HSE06 gives Sc2GeTe (R-3m, no. 166) a volume of 23.3 Å³ per atom. r²SCAN predicts that ScCu6Si2 (P4/mmm) has a volume of 13.2 Å³ per atom. HSE06 predicts that CuMgInTe3 (Cc, no. 9) has a volume of 31.7 Å³ per atom. r²SCAN predicts that Mg2HgTe3 (Cmc21, no. 36) has a volume of 34.4 Å³ per atom. r²SCAN gives Zr6Pb2O (P4/mnc, no. 128) a volume of 20.5 Å³ per atom. r2SCAN+U gives SrFe2(SeO3)4 (P2/m) a volume of 14.5 Å³ per atom. HSEsol gives Cd4BeTe5 (I-4, no. 82) a volume of 31.0 Å³ per atom. r2SCAN+U predicts that NiGeO3 (R3c) has a volume of 9.4 Å³ per atom. r2SCANh gives Ba2Ta2O7 (Cmcm, no. 63) a volume of 14.7 Å³ per atom. r²SCAN gives Al2Ge2O7 (P21/c) a volume of 11.4 Å³ per atom. As measured, Al2Ge2O7 (C2/c) has a volume of 11.39 Å³/atom (diffraction). r²SCAN gives Zr4FeN2 (Cmcm, no. 63) a volume of 15.1 Å³ per atom. r²SCAN predicts that TiV3 (Fm-3m, no. 225) has a volume of 14.9 Å³ per atom.